At the r²SCAN level, rhombohedral AlB$_{4}$NP$_{4}$ in R3m, No. 160 (under an applied pressure of 10 GPa) shows a volume of 11.1 Å³ per atom. At the r2SCAN+D3(BJ)-ATM level, C6H4Br2O2Se in Pc (at 2 GPa) shows a volume of 12.4 Å³ per atom. In the lab, C6H4Br2O2Se (Pc) at ambient pressure shows a volume of 13.96 Å³/atom (120 K, diffraction). According to GGA-PBEsol, orthorhombic ordered CdS$_{0.5}$Se$_{0.5}$ in Fddd, No. 70 (remark: doubtful: it relaxed to a cell whose proportions differ from the given one's by over 8%) has a volume of 21.1 Å³ per atom. At the HSE level, tetragonal CaFe$_{2}$Si$_{2}$ in I4/mmm, No. 139 (uniaxial strain ε = -3% along [001]) (remark: doubtful) shows a volume of 16.5 Å³ per atom. According to r2SCAN+D3(BJ), orthorhombic NbW$_{3}$S$_{4}$Se$_{4}$ in Imm2, No. 44 has a volume of 19.6 Å³ per atom. At the CHGNet 0.3.0 (machine-learned potential) level, SrZnF4 in I41/a (+1.5% biaxial strain in the (100) plane) shows a volume of 15.2 Å³ per atom. Experimentally, unstrained SrZnF4 (I41/a) has a volume of 14.42 Å³/atom (diffraction). According to r²SCAN, pyrite-type SiP$_{2}$ in Pa$\bar{3}$, No. 205 has a volume of 15.6 Å³ per atom. Experimentally, it has a volume of 15.28 Å³/atom (diffraction). According to PET-OMat-S (machine-learned potential), orthorhombic Cu$_{2}$GeS$_{3}$ in Imm2, No. 44 has a volume of 18.8 Å³ per atom. According to r²SCAN, rhombohedral Sc$_{8}$ZrN$_{6}$ in R$\bar{3}$, No. 148 (under an applied pressure of 1.5 GPa) has a volume of 14.1 Å³ per atom. According to LDA, hexagonal Nb$_{2}$Cu in P6$_{3}$/mmc, No. 194 has a volume of 15.4 Å³ per atom. At the r2SCAN+SOC level, tetragonal Au$_{4}$In in I4/m, No. 87 shows a volume of 18.0 Å³ per atom. At the LDA level, V7Zn in I4/mmm shows a volume of 12.6 Å³ per atom. At the PET-OMat-S (machine-learned potential) level, Zr2MnIr2CuAl2 in P-4m2 (P-4m2 order with 67% unlike pairs) shows a volume of 15.5 Å³ per atom. According to PET-OMat-S (machine-learned potential), hexagonal Ba$_{3}$RhC$_{3}$N$_{3}$ in P6$_{3}$/m, No. 176 (uniaxial strain ε = +1.6% along [11$\bar{2}$0]) has a volume of 22.5 Å³ per atom. At the PET-OMat-S (machine-learned potential) level, tetragonal TaPd$_{2}$Au in I4/mmm, No. 139 shows a volume of 16.2 Å³ per atom. According to BEEF-vdW, Co3Ni2AgIn2 in R3m has a volume of 14.5 Å³ per atom. According to r²SCAN, rhombohedral InScZnO$_{4}$ in R3m, No. 160 (ε$_{biax}$ = +2% in the (0001) plane) has a volume of 13.0 Å³ per atom. According to r²SCAN, trigonal Zr$_{4}$Mo$_{2}$C$_{3}$ in P3m1, No. 156 has a volume of 15.4 Å³ per atom. At the GGA-PBEsol level, hexagonal Ru$_{7}$Rh in P$\bar{6}$m2, No. 187 shows a volume of 13.3 Å³ per atom. At the AM05 level, Cs2InSb in P21/m (-1% uniaxial strain along [010]) shows a volume of 48.0 Å³ per atom. At the r²SCAN level, orthorhombic SnGe$_{6}$Se$_{3}$S$_{2}$Te$_{2}$ in Imm2, No. 44 (under an applied pressure of 1 GPa) shows a volume of 24.1 Å³ per atom. According to PET-MAD-S 1.6 (machine-learned potential), Sn in Cmcm (+1.5% biaxial strain in the (001) plane) has a volume of 39.1 Å³ per atom. Measurements on unstrained Sn (I41/amd) find a volume of 27.06 Å³/atom (298 K, diffraction). At the EAM (force field) level, orthorhombic CoNiAgCu in Pmm2, No. 25 (uniaxial strain ε = -0.5% along [001]) shows a volume of 13.1 Å³ per atom. According to r²SCAN, orthorhombic Sb$_{2}$GaP$_{2}$As in Imm2, No. 44 has a volume of 26.3 Å³ per atom.